Computed values

## elpasolite Cs2NaYBr6 (space group Fm-3m)
PBE results
net magnetization: 0.00 μB per atom

## Th2LuH6 (space group #139)
r2SCAN+rVV10 results
net magnetization: 0.00 μB per atom

## NiAgF4 (space group #14)
r2SCAN+U results
net magnetization: 0.00 μB per atom

## AuCs2As (space group #152)
r2SCAN results
net magnetization: 0.00 μB per atom

## SnTe (space group #160)
r2SCAN results
net magnetization: 0.00 μB per atom

## Cr2Te3 (space group P-31c)
PBE results
net magnetization: 1.21 μB per atom
experiment: net moment = 0.8 μB/atom (from magnetisation measurements)

## beta-MoO3 (space group P21/c)
r2SCAN results
net magnetization: 0.00 μB per atom

## PbPdF6 (space group R-3)
HSE06 results
net magnetization: 0.00 μB per atom

## AuCs2Br4 (space group #65)
r2SCAN+rVV10 results
net magnetization: 0.00 μB per atom

## ZrLu2O4Te (space group #123)
r2SCAN results
net magnetization: 0.00 μB per atom

## Ba3Si2B6O16 (space group P-1)
r2SCAN results
net magnetization: 0.00 μB per atom

## LaAuSn (space group P-6m2)
r2SCAN results
net magnetization: 0.00 μB per atom

## TiNbSe4 (space group P2/m)
r2SCAN+rVV10 results
net magnetization: 0.00 μB per atom

## TaCsS3 (space group #36)
PBE results
net magnetization: 0.00 μB per atom

## Na2Li3N15 (space group #12)
r2SCAN results
net magnetization: 0.00 μB per atom

## La2CsCl7 (space group #63)
r2SCAN+rVV10 results
net magnetization: 0.00 μB per atom

## Sr2SbI (space group P63/mmc)
r2SCAN+rVV10 results
net magnetization: 0.00 μB per atom

## NH4Sn2I5 (space group P31m)
r2SCAN results
net magnetization: 0.00 μB per atom

## Sn4NbTh3Ge (space group #162)
r2SCAN results
net magnetization: 0.00 μB per atom

## Rb2SbCl6 (space group C2/m)
r2SCAN results
net magnetization: 0.00 μB per atom

## Fe2KSe2 (space group #12)
r2SCAN+rVV10 results
net magnetization: 0.00 μB per atom

## HgPd3Sr2 (space group #166)
r2SCAN results
net magnetization: 0.00 μB per atom

## MnCa2O3Cl (space group #129)
r2SCAN results
net magnetization: 0.00 μB per atom

## Fe3SrO4 (space group #223)
r2SCAN+U results
remark: the magnetic order is undecided
net magnetization: 0.00 μB per atom